Within r²SCAN, In3GaAs4 (R3m) (-0.8% biaxial strain in the (0001) plane) is found to have an E_strained − E_unstrained of 1.374 meV atom⁻¹ and an average in-plane normal stress (+ tensile, − compressive) of -1.030 GPa.
Within GGA-PBEsol, CoFe (R-3m) is found to have a magnetization M of 2.00 Bohr magnetons per atom. When CoFe (Pm-3m) is measured, the saturation moment per atom is 2.5 μB (0 K).
Within DFT-LDA, YSc2Ga2N5 (Imm2) is found to have an atomic volume of 11.0 Å³/atom.
Within PBE+D3, ordered Rb0.5Li0.5S (P3m1) is found to have a me* of 0.69 m_e.
CdPbSSe (P3m1) was studied in GGA-PBEsol, where its lowest Γ-point phonon frequency excluding acoustic modes (imaginary reported as negative) equals 17.73 cm⁻¹, its mean high-frequency relative permittivity equals 7.466 and its isotropically averaged refractive index n(λ → ∞) equals 2.732.
NbWAl6 (P4/mmm) (at 12 GPa) was studied in r²SCAN+SOC, where its density of states within about 0.2 eV of the Fermi energy equals 0.362 states/eV per atom.
Within GGA-PBEsol, Y3GaAl4O12 (R3) is found to have a ρ of 5.310 g cm⁻³, a mean nearest-neighbor separation of 1.934 angstrom, a unit cell dimension a of 5.173 angstrom, a c of 25.77 angstrom and a mean distance between the yttrium site and the 6 closest atoms of 2.335 angstrom.
Within GGA-PBEsol, rock-salt BN (remark: doubtful: it includes the strain energy of another functional's geometry) is found to have an energy relative to wurtzite of 1667 meV atom⁻¹.
TaNb4CN4 (P3m1) was studied in GGA-PBEsol, where its density of states within about 0.2 eV of the Fermi energy equals 0.308 states/eV per atom.
Within PET-OMAD-S (machine-learned potential), Re2Al (I4/mmm) is found to have a lowest Γ-point phonon frequency excluding acoustic modes (imaginary reported as negative) of 196.6 cm⁻¹.
MoCoAl10 (R-3) was studied in GGA-PBEsol, where its density of states within about 0.4 eV of the Fermi energy equals 0.484 states/eV per atom.
Within PBE+D3(BJ), BrF3 (Cmc21) (remark: doubtful) is found to have a unit cell dimension a of 5.675 angstrom and a cell length b of 7.941 angstrom. When it is measured, a = 5.315, b = 7.305, c = 6.624 Å (diffraction, on the paper's own axes).